Task: estimate the r2SCAN result for VOS [Cmmm] (at 8 GPa).
Answer: DOS within ~0.2 eV of EF 0.278 states/eV per atom, spin polarization ratio near the Fermi energy 95.27 % and largest atomic spin magnetic moment 1.369 Bohr magnetons

Task: estimate the PBE result for Hf3NbFe8 [P3m1] (spins ferromagnetic).
Answer: computed Eg 0.00 eV

Q: What does PBE+U give for HfZr2TiO8 [P-42m] (at 2.5 GPa)?
A: The volume is 10.9 Å³/atom.

Task: estimate the HSE06@PBE result for In2Au2O3S3 [C2].
Answer: computed minimum direct energy gap 1.584 eV

Q: What does PBEsol give for ZrTiSi2 [Pmc21]?
A: The DOS within ~0.2 eV of EF is 0.306 states/eV per atom.

Task: estimate the PBE result for an isolated sheet of Sn2ZrTiS8.
Answer: computed minimum direct energy gap 0.772 eV

Task: estimate the PBE+U result for Rb2ZnV2O7 [Cc].
Answer: enthalpy of formation -2.28 eV per atom

Task: estimate the PBE result for Ti2Rh3Co3 [P-4m2] (+1.5% biaxial strain in the (001) plane, other dimensions held).
Answer: DOS within ~0.2 eV of EF 1.293 states/eV per atom, spin polarization ratio near the Fermi energy -24.68 %, largest atomic spin magnetic moment 1.140 Bohr magnetons, energy difference ΔE with respect to the unstrained lattice 6.891 meV/atom and average of the two in-plane principal stresses (tension taken as positive) 5.379 GPa

Task: estimate the optB88-vdW result for CuIn5Se8 [F-43m].
Answer: enthalpy of formation -0.49 eV per atom

Q: What does PET-MAD-S 1.6+D3(BJ) (machine-learned potential) give for copper monobromide-IV?
A: The volume is 21.4 Å³/atom.
Experiment gives CuBr (F-43m) a volume of 23.09 Å³/atom (diffraction).

Task: estimate the PBEsol result for Ba6AgIn [P-6m2] (at 0.5 GPa) (remark: doubtful).
Answer: length of lattice vector c 5.910 Å, average nearest-neighbor distance 3.648 Å and shortest In–X distance (X in the first shell) 3.640 Å

Q: What does PBEsol give for LaCeLi2Sn2 [P-6m2] (on the lattice of LaCeCu2Sn2) (remark: doubtful)?
A: The DOS within ~0.4 eV of EF is 1.216 states/eV per atom and the spin polarization ratio near the Fermi energy is 53.84 %.

Task: estimate the HSE06 result for K2MgFeF6 [C2/m].
Answer: computed Eg 3.88 eV

Task: estimate the LDA result for Ga2NP [P-6m2].
Answer: DOS within ~0.2 eV of EF 0.059 states/eV per atom

Task: estimate the PBE result for LiAgTaNbO6 [R3] (+2% uniaxial strain along [1-100], other dimensions held) (remark: doubtful).
Answer: conduction-band effective mass 1.14 m_0

Q: What does r2SCAN+rVV10 give for SnWS4 [P2/m] (at 1 GPa)?
A: The DOS within ~0.2 eV of EF is 0.265 states/eV per atom.

Task: estimate the PET-OMat-S (machine-learned potential) result for Al4Ga3N5As2 [R3m].
Answer: Hill shear modulus 41.80 GPa, modulus of elasticity (Hill average) 102.1 GPa, c11 189.9 GPa, c12 58.20 GPa, c13 4.68 GPa and c33 91.59 GPa

Q: What does r2SCAN+D3(BJ) give for KSbO3 [Pnma] (remark: doubtful: it includes the strain energy of another functional's geometry)?
A: The ΔE (vs. R-3 phase) is 68.20 meV/atom.

Task: estimate the HSEsol result for Ge2Sc2S5 [P-3m1].
Answer: computed minimum direct energy gap 1.320 eV

Q: What does vdW-DF-C09 give for Ni3Ag2Cu3Pd4 [P3m1]?
A: The net magnetic moment μ is 0.20 μ_B/atom.

Task: estimate the PBE+D3(BJ) result for WMoS2Se2 [P3m1] (+2% uniaxial strain along [11-20]).
Answer: length of lattice vector a 3.220 Å, length of lattice vector c 12.37 Å, ρ_calc 7.418 g/cc, average nearest-neighbor distance 2.443 Å, shortest S–X distance (X in the first shell) 2.399 Å and d_max from S to its first coordination shell 2.422 Å

Task: estimate the PBE result for WVO4 [Cmmm] (+1.2% uniaxial strain along [100]).
Answer: d_max from V to its first coordination shell 2.002 Å and average strain perpendicular to the loading direction -0.224 %

Task: estimate the revTPSS result for Nd2AlGaO6 [R-3] (+1.5% biaxial strain in the (0001) plane).
Answer: DOS within ~0.2 eV of EF 1.430 states/eV per atom, spin polarization ratio near the Fermi energy 100 % and largest atomic spin magnetic moment 2.843 Bohr magnetons

Task: estimate the PBE+U result for ZrHf3O8 [Cmmm].
Answer: computed Eg 3.82 eV